Computed values

PW91 predicts that a nanosheet of MoTe2 (both in-plane lattice constants changed by +3%) has a valence band maximum below the vacuum level of 5.10 eV.
DFT-PBE gives PbGe (space group F-43m) a density of states within about 0.2 eV of the Fermi energy of 0.166 states/eV per atom and an average electron speed at the Fermi level of 8.121 10⁵ m/s.
DFT-PBE predicts that CsAu2Cl3 (space group Cmcm) has a calculated band gap E_g of 1.85 eV.
DFT-PBEsol predicts that PtCo2Si6 (space group Immm) has an a-axis length of 3.822 Å, a unit cell dimension b of 5.608 Å, a unit cell dimension c of 11.45 Å, a calculated density of 6.516 g cm⁻³ and an average nearest-neighbor distance of 2.330 Å.
PET-OMAD-S (machine-learned potential) gives AuCuSn2 (space group P-3m1) (under uniaxial strain of -3.6% in the [0001] direction, other dimensions fixed) a lowest ω_opt(Γ) (< 0 if imaginary) of 80.46 1/cm.
PBE+D3(BJ) predicts that ZrPtS4 (space group P2/m) has an average nearest-neighbor distance at the 6-coordinate Zr site of 2.552 Å.
DFT-PBEsol predicts that AlB2P2As (space group P3m1) has a calculated band gap E_g of 0.00 eV.
PET-OMAD-S (machine-learned potential) gives SnGe (space group Pmma) (under uniaxial strain of +1.6% in the [100] direction) a V/N of 28.8 Å3/atom.
DFT-PBE predicts that Na2PtO6 (space group R-3) (at 1.5 GPa) has a volume change of -2.314 %.
DFT-PBE gives SrY2Si2 (space group P4mm) (under uniaxial strain of +2% in the [001] direction) an a-axis length of 5.146 Å, a unit cell dimension c of 6.991 Å, a calculated density of 2.884 g cm⁻³, an average nearest-neighbor distance of 2.873 Å, a smallest first-neighbour distance of silicon of 2.785 Å and a longest Si–neighbour distance in the first coordination sphere of 3.046 Å.
DFT-PBE gives BiFe2AlO6 (space group R3) (+2.4% shear deformation between [1-100] and [0001]) a net magnetization of 0.00 μ_B/atom.
PBE+D3(BJ) predicts that Mg4SnSiO8 (space group F-43m) (+3% biaxial strain in the (001) plane) has an electron effective mass m* of 0.31 m_e.
PBE+U predicts that CoZnO2 (space group P3m1) (17% unlike-species pairs, P3m1 ordering) has a largest single-site spin moment (m_max) of 2.764 μ_B.
DFT-r2SCAN gives Zn2ZrTiO6 (space group C2/m) ((001) biaxial strain, ε = +2%) (remark: doubtful) a harmonic mean of the directional hole effective masses of 0.846 m_e.
LAK predicts that ilmenite-type MnGeO3 (space group R-3) has a largest single-site spin moment (m_max) of 4.522 μ_B. In the lab, it shows an ordered moment of 4.6 μB (for Mn, 4.2 K, time-of-flight neutron powder diffraction).
PBEsol+D3(BJ) predicts that a nanosheet of CdGeSe3 has a calculated band gap E_g of 0.00 eV.